Cu₂ZnO₄ in I4₁/amd | r2SCAN | electron mass (in the ab plane) 1.4 m_e | electron mass (along c) 16 m_e
GeRuS in Pmn21 | r2SCAN | electron mass (along b) 0.46 m_e | electron mass (along a) 0.92 m_e | electron mass (along c) 2.2 m_e
KVPO₄·H₂O in Pmn2₁ | r2SCAN+U | electron mass (along a) 0.48 m_e | electron mass (along c) 0.49 m_e | electron mass (along b) 0.51 m_e
LiTlPb₂Br₆ in R3 | r2SCAN+rVV10 | electron mass (in the ab plane) 1.1 m_e | electron mass (along c) 1.2 m_e
CuHgPtO₄ in Imma | r2SCAN | electron mass (along b) 0.38 m_e | electron mass (along c) 0.46 m_e | electron mass (along a) 0.55 m_e
MgMn₅FeO₁₂ in P1 | r2SCAN+U+rVV10 | electron mass (at 4° from the normal to the ac plane) 1.3 m_e | electron mass (at 5° from a) 1.7 m_e | electron mass (at 5° from the normal to the ab plane) 2.9 m_e
MnV₂S₄ in C2/m | r2SCAN | electron mass (at 7° from c) 0.79 m_e | electron mass (along b) 2.8 m_e | electron mass (at 7° from the normal to the bc plane) 2.8 m_e
BaEu₂ZnO₅ in Pnma | r2SCAN | electron mass (along c) 5.2 m_e | electron mass (along b) 13 m_e | electron mass (along a) 34 m_e
CsAgGa2Cl8 in P-3 | r2SCAN+rVV10 | electron mass (in the ab plane) 0.48 m_e | electron mass (along c) 0.52 m_e
TeSO₄ in Ima2 | r2SCAN | electron mass (along a) 0.30 m_e | electron mass (along c) 1.7 m_e | electron mass (along b) 4.4 m_e
ilmenite-type sodium manganese trichloride | r2SCAN+U | electron mass (in the ab plane) 6.0 m_e
germanium in P4₃2₁2 | r2SCAN | electron mass (in the ab plane) 0.11 m_e | electron mass (along c) 0.15 m_e [experiment: Ge (Fd-3m): electron mass = 0.12 mₑ (a conductivity mass), electron mass = 0.082 m_e (light electrons (smaller of two masses))]
Ca₂PdNbO₆ in P2₁/m | r2SCAN | electron mass (along [101]) 0.84 m_e | electron mass (along b) 1.2 m_e | electron mass (at 3° from [10−1]) 22 m_e
CsRbPaBr₆ in P3̄1c | r2SCAN+rVV10 | electron mass (along c) 42 m_e
lithium sodium tetraborate in Fdd2 | r2SCAN | electron mass (along c) 0.58 m_e | electron mass (along b) 0.68 m_e | electron mass (along a) 0.71 m_e
Na2CuF4 in P21/c | r2SCAN | electron mass (at 17° from [101]) 5.7 m_e | electron mass (along b) 6.7 m_e
Na₇O₂BrCl₂ in I4/mmm | r2SCAN | electron mass (in the ab plane) 0.39 m_e | electron mass (along c) 0.40 m_e
RaB₂H₆ in R3m | r2SCAN+rVV10 | electron mass (in the ab plane) 0.67 m_e | electron mass (along c) 5.0 m_e
Rb₃Sc₃TiS₈ in R3̄m | r2SCAN+rVV10 | electron mass (in the ab plane) 1.3 m_e | electron mass (along c) 2.7 m_e
AgAuF5 in P-1 | r2SCAN | electron mass (along a) 0.36 m_e | electron mass (at 2° from [01−1]) 8.7 m_e
SrFeIO₆ in P312 | r2SCAN | electron mass (in the ab plane) 2.3 m_e | electron mass (along c) 11 m_e
silver iron sulfide in I4̄2d | r2SCAN | electron mass (in the ab plane) 1.9 m_e | electron mass (along c) 0.98 m_e
Tl₂PuS₃ in P2₁/m | r2SCAN+rVV10 | electron mass (along b) 7.9 m_e | electron mass (along [101]) 8.2 m_e
ScTaCo₂Bi₂ in Pmn2₁ | r2SCAN | electron mass (along c) 1.1 m_e | electron mass (along a) 1.5 m_e | electron mass (along b) 1.7 m_e
LiV₂O₅ in Pmn2₁ | r2SCAN+U | electron mass (along a) 9.5 m_e | electron mass (along c) 20 m_e
Cs₂USe₃ in C2/m | r2SCAN+rVV10 | electron mass (across that direction) 7.0 m_e
GeOSe in Cc | r2SCAN | electron mass (along b) 0.42 m_e | electron mass (at 11° from c) 0.44 m_e | electron mass (at 11° from the normal to the bc plane) 0.55 m_e
C14H20N6O8S2Zn in P-1 | r2SCAN+rVV10 | electron mass (at 7° from c) 3.3 m_e | electron mass (at 12° from the normal to the ac plane) 14 m_e | electron mass (at 11° from a) 31 m_e
stannite Cu2ZnSiS4 in I-42m | r2SCAN | electron mass (in the ab plane) 0.24 m_e | electron mass (along c) 0.32 m_e
Rb₂KUCl₆ in C2/m | r2SCAN+U | electron mass (at 7° from [10−1]) 0.51 m_e | electron mass (across that direction) 0.58 m_e
RbLiCoCl4 in P21/m | r2SCAN+U+rVV10 | electron mass (along b) 34 m_e
KMgUBr6 in P-31c | r2SCAN+U | electron mass (in the ab plane) 3.8 m_e